First-principles data

At the DFT-r2SCAN level, TiTaC2 (Pmmn) (strained +3% in shear between [001] and [100]) shows a lowest optical phonon at the zone centre (negative if imaginary) of 115.9 cm⁻¹.
According to EAM (force field), B2 MgAg (Pm-3m) (at 4 GPa) has a volume of 18.8 Å³/atom. As measured, MgAg (Pm-3m) at ambient pressure has a volume of 17.64 Å³/atom (diffraction).
According to DFT-PBE, rhombohedral CsGeBr3 (R3m) (-2% biaxial strain in the (0001) plane) has a lowest optical phonon at the zone centre (negative if imaginary) of 20.65 cm⁻¹.
According to DFT-PBEsol, SnGe3SSe3 (Pmm2) (at 4 GPa) has a volume of 21.0 Å³/atom.
At the GFN1-xTB (tight binding) level, SnSi5C6 (Pm) (biaxially strained by +1.5% in the (001) plane) shows a hole mass (harmonic mean over directions) of 0.939 m_e, an energy relative to the unstrained cell of 7.430 meV/atom and a mean in-plane stress, positive in tension of 6.694 GPa.
According to DFT-PBE, Ni3Sn (R-3m) has a magnetic moment of 0.27 μB/atom.
According to r²SCAN0, zinc-blende MgTe (at a pressure of 3 GPa) has a calculated band gap of 4.42 eV. Experiment gives MgTe (zincblende, F-43m) at ambient pressure a band gap of 3.4 eV (direct, low temperature).
According to DFT-PBE, Al2ScLuO6 (P3m1) has a volume of 12.1 Å³/atom.
At the Stillinger-Weber (force field) level, Cd3ZnSe4 (Cm) (remark: without LO-TO splitting) shows a highest zone-center phonon of 308 cm-1.
At the SevenNet-0 (machine-learned potential) level, HfW2TiSi4 (Pm) (biaxially strained by -1% in the (001) plane) shows an energy relative to the unstrained cell of 1.095 meV/atom and a mean in-plane stress, positive in tension of -1.213 GPa.
At the DFT-PBE level, Pb6SSe2Te3 (C2/m) shows a formation energy of -0.48 eV/atom.
According to DFT-PBE, SiGe (Cm) has a calculated smallest direct gap of 0.562 eV.
According to vdW-DF-C09, FeCoO2 (P3m1) (-0.75% axial strain in the [0001] direction) has a magnetic moment of 1.67 μB/atom.
At the DFT-PBEsol level, FeB (Pnma) (+2.4% axial strain in the [010] direction) shows a longest distance from B to its first shell of neighbours of 1.821 Å and a mean transverse strain of -1.025 %.
At the r²SCAN+D3(BJ) level, In3GaSe2S2 (R3m) shows a lattice constant a of 3.869 Å, a lattice constant c of 49.23 Å, a density of 4.966 g/cm³, a mean distance to the nearest neighbour of 2.540 Å, a shortest distance from Ga to its first shell of neighbours of 2.424 Å and a longest distance from Ga to its first shell of neighbours of 2.621 Å.
At the DFT-PBEsol level, Ba2CaTi3O9 (Amm2) (biaxially strained by +1.5% in the (001) plane) shows a hole mass (harmonic mean over directions) of 1.258 m_e.
At the DFT-PBE level, corundum-type Rh2O3 (biaxially strained by +0.75% in the (10-10) plane) shows a hole mass (harmonic mean over directions) of 2.321 m_e, an energy relative to the unstrained cell of 1.080 meV/atom and a mean in-plane stress, positive in tension of 2.264 GPa.
According to DFT-PBEsol, Cd2SeTe (P3m1) (biaxially strained by -0.8% in the (0001) plane) has a lattice constant a of 4.398 Å, a lattice constant c of 7.306 Å, a density of 5.854 g/cm³, a mean distance to the nearest neighbour of 2.668 Å, a shortest distance from Te to its first shell of neighbours of 2.757 Å and a longest distance from Te to its first shell of neighbours of 2.801 Å.
According to PBEsol+D3, MgHgZn2S4 (P3m1) has a calculated band gap of 0.82 eV.
According to rev-vdW-DF2, Ag3Zn3CdSn (Pmm2) (biaxially strained by +1.6% in the (100) plane) (remark: doubtful: the k-mesh, or the interpolation on it, may be too coarse) has a density of states within about 0.2 eV of the Fermi level of 0.289 states/eV per atom.
According to PBE+D3(BJ), BiSbCl (Cm) has a formation energy of -0.38 eV/atom.
According to CHGNet 0.3.0 (machine-learned potential), CoNiSi4 (P4/mmm) (biaxially strained by -1.5% in the (001) plane) has a volume of 12.9 Å³/atom.
According to DFT-PBEsol, Si3GeO8 (R-3) (+3% biaxial strain in the (0001) plane) has a volume of 8.0 Å³/atom.
At the GW (G0W0@PBE) level, ScInAl2N4 (P3m1) (biaxially strained by -1% in the (10-10) plane) shows a calculated band gap of 2.56 eV.